{"formula": "Ni3Sb2PBr", "sg": "C2", "xc": "DFT (PBEsol)", "shortest Br–X distance (X in the first shell) [Å]": 2.346, "longest Br–X distance (X = first-shell neighbor) [Å]": 2.416}
{"formula": "Zn4S2SeTe", "sg": "P1", "case": "P1 ordered phase, 58% dissimilar pairs", "xc": "DFT (r2SCAN)", "m_h* (harmonic average over directions) [m_e]": 0.313}
{"formula": "SnWO5", "sg": "Pm", "xc": "DFT (PBE)", "volume [Å³ per atom]": 14.0}
{"formula": "Ba2CuWO6", "sg": "P4/mmm", "case": "P4/mmm ordered phase, 67% dissimilar pairs", "xc": "PET-OMat-S (machine-learned potential)", "relative energy vs. Fm-3m ordering [meV atom⁻¹]": 45.70}
{"formula": "InGaO3", "sg": "R32", "xc": "DFT-LDA", "calculated bandgap energy [eV]": 1.64, "measured": "InGaO3 (β-Ga2O3 type, C2/m): band gap 3.3 eV (approximate)"}
{"formula": "Ag2CuAl", "sg": "P4/mmm", "case": "at a pressure of 8 GPa", "xc": "EAM (force field)", "volume [Å³ per atom]": 14.9}
{"formula": "Nb3IrNi2", "sg": "Pmma", "xc": "DFT (PBE)", "magnetization M [μB/atom]": 0.00}
{"formula": "Sr2ZrPbO6", "sg": "P4/mmm", "xc": "MACE-MPA-0+D3(BJ) (machine-learned potential)", "volume [Å³ per atom]": 15.0}
{"formula": "La4CuAlO8", "sg": "C2/m", "xc": "DFT (PBEsol)", "lattice constant a [Å]": 12.49, "b [Å]": 5.344, "length of lattice vector c [Å]": 5.602, "crystallographic density D_x [g/cc]": 6.877, "mean NN distance [Å]": 2.088, "β (conventional cell) [degrees]": 90.38}
{"formula": "GeS2 (germanium disulfide)", "sg": "P42/nmc", "xc": "PBE+D3(BJ)", "ΔH_f [eV/atom]": -0.41, "measured": "GeS2 (P21/c): formation enthalpy -125 kJ/mol (at 298 K, by fluorine bomb calorimetry)"}
{"formula": "Gd2O2Se", "sg": "I4/mmm", "case": "on the lattice of Gd2O2Te", "xc": "DFT (PBEsol)", "mean NN distance [Å]": 2.498, "average of the 22 shortest interatomic distances from the Se site [Å]": 3.674}
{"formula": "Na4SnO4 (sodium orthostannate)", "sg": "P-1", "xc": "MACE-MPA-0 (machine-learned potential)", "volume [Å³ per atom]": 15.6, "measured": "volume 15.05 Å³/atom (293 K, diffraction)"}
{"formula": "CsInS2", "sg": "I4/mcm", "xc": "DFT (PBEsol)", "remark": "without LO-TO splitting", "highest Γ-point phonon frequency [1/cm]": 325}
{"formula": "Ba2GaTaO6", "sg": "P4/mmm", "xc": "DFT (r2SCAN)", "calculated bandgap energy [eV]": 1.65}
{"formula": "L12 NiPt3", "sg": "Pm-3m", "xc": "EAM (force field)", "longitudinal wave velocity of the polycrystalline aggregate [km/s]": 4.348, "polycrystalline shear wave velocity [km/s]": 1.963, "elastic-constant Debye temperature T_D [K]": 274.2}
{"formula": "Al5Co2MnPtAu", "sg": "Pm", "xc": "PET-OMat-S (machine-learned potential)", "ΔH_f [eV/atom]": -0.53}